{"formula": "NpSrF6", "sg": "No. 225", "xc": "r2SCAN", "energy of formation [eV per atom]": -4.04}
{"formula": "CrMnSr2O6", "sg": "No. 225", "xc": "r2SCAN+U", "energy of formation [eV per atom]": -2.57}
{"formula": "Ca2Ni", "sg": "C2/m", "xc": "r2SCAN+rVV10", "energy of formation [eV per atom]": -0.01}
{"formula": "Hg2Th", "sg": "No. 194", "xc": "r2SCAN", "energy of formation [eV per atom]": -0.36}
{"formula": "AlHf4C2P", "sg": "No. 187", "xc": "r2SCAN", "energy of formation [eV per atom]": -0.98}
{"formula": "Y5Ge3", "sg": "No. 140", "measured": "Y5Ge3 (P63/mcm): formation enthalpy -718.4 kJ/mol (298.15 K)", "xc": "r2SCAN", "energy of formation [eV per atom]": -0.85}
{"formula": "La5ZnIn4", "sg": "P4/mmm", "xc": "r2SCAN", "energy of formation [eV per atom]": -0.58}
{"formula": "LaY3Ag2", "sg": "P4/mmm", "xc": "r2SCAN", "energy of formation [eV per atom]": -0.19}
{"formula": "Ga6Ni6Zr", "sg": "No. 71", "xc": "r2SCAN", "energy of formation [eV per atom]": -0.46}
{"formula": "V3Ir2Ga3", "sg": "P-62m", "xc": "r2SCAN", "energy of formation [eV per atom]": -0.41}
{"formula": "HfNH", "sg": "No. 216", "xc": "r2SCAN", "energy of formation [eV per atom]": -1.33}
{"formula": "Rh2CaTeO6", "sg": "No. 146", "xc": "r2SCAN", "energy of formation [eV per atom]": -1.41}
{"formula": "CrTaO4", "sg": "Cmmm", "xc": "r2SCAN+U", "energy of formation [eV per atom]": -2.85}
{"formula": "C12H16O3S", "sg": "No. 4", "xc": "r2SCAN+rVV10", "energy of formation [eV per atom]": -0.21}
{"formula": "BiAu2Mg3", "sg": "No. 123", "xc": "r2SCAN", "energy of formation [eV per atom]": -0.43}
{"formula": "W2MgLi2O8", "sg": "No. 2", "xc": "r2SCAN", "energy of formation [eV per atom]": -2.53}
{"formula": "Sc2CrHfS6", "sg": "R3", "xc": "r2SCAN", "energy of formation [eV per atom]": -1.76}
{"formula": "GaV4SiN2", "sg": "No. 187", "xc": "r2SCAN", "energy of formation [eV per atom]": -0.85}
{"formula": "Pt5La2B", "sg": "No. 107", "xc": "r2SCAN", "energy of formation [eV per atom]": -0.98}
{"formula": "GdMnCl6", "sg": "C2", "xc": "r2SCAN+U+rVV10", "energy of formation [eV per atom]": -1.87}
{"formula": "Ta2GaC", "sg": "R-3m", "xc": "r2SCAN", "energy of formation [eV per atom]": -0.47}
{"formula": "ScYO2", "sg": "No. 166", "xc": "r2SCAN", "energy of formation [eV per atom]": -3.16}
{"formula": "PaCe5N6", "sg": "No. 12", "xc": "r2SCAN", "energy of formation [eV per atom]": -1.75}
{"formula": "CsHS2O6F2", "sg": "No. 15", "xc": "r2SCAN", "energy of formation [eV per atom]": -1.70}